Simulation summary

formula & space group & system & functional & result & measured \\
\hline
YGaAl$_2$O$_6$ & R32 & +2% biaxial strain in the (0001) plane & GGA-PBE & lattice constant a 5.270 angstrom; lattice parameter c 27.18 angstrom; crystal density 4.703 g/cm^3; average nearest-neighbor distance ⟨d$_{NN}$⟩ 1.972 angstrom; minimum first-shell coordination distance d$_{min}$ of O 1.910 angstrom; largest O–ligand distance in the first coordination shell 2.434 angstrom & - \\
hexagonal potassium antimonide & - & +1% biaxial strain in the (0001) plane & GGA-PBEsol & lattice constant a 6.081 angstrom; lattice parameter c 10.66 angstrom; crystal density 2.326 g/cm^3; average nearest-neighbor distance ⟨d$_{NN}$⟩ 3.521 angstrom; minimum first-shell coordination distance d$_{min}$ of Sb 3.511 angstrom; largest Sb–ligand distance in the first coordination shell 3.944 angstrom & unstrained K3Sb (Na3As type, P63/mmc): a = 6.025, c = 10.693 Å; unstrained K3Sb (hexagonal, P63/mmc): density 2.35 g/cm³ (calculated from crystal structure) \\
Au$_3$In$_2$ & P$\bar{3}$m1 & - & GGA-PBE & lattice constant a 4.696 angstrom; lattice parameter c 5.761 angstrom; crystal density 12.38 g/cm^3; average nearest-neighbor distance ⟨d$_{NN}$⟩ 2.835 angstrom; minimum first-shell coordination distance d$_{min}$ of In 2.812 angstrom; largest In–ligand distance in the first coordination shell 3.409 angstrom & a = 4.537, c = 5.659 Å (X-ray diffraction) \\
TaNbV3Mn & R3m & +2% biaxial strain in the (0001) plane & GGA-PBE & lattice constant a 5.143 angstrom; lattice parameter c 11.75 angstrom; crystal density 8.909 g/cm^3; average nearest-neighbor distance ⟨d$_{NN}$⟩ 2.592 angstrom; minimum first-shell coordination distance d$_{min}$ of Nb 2.862 angstrom; largest Nb–ligand distance in the first coordination shell 3.127 angstrom & - \\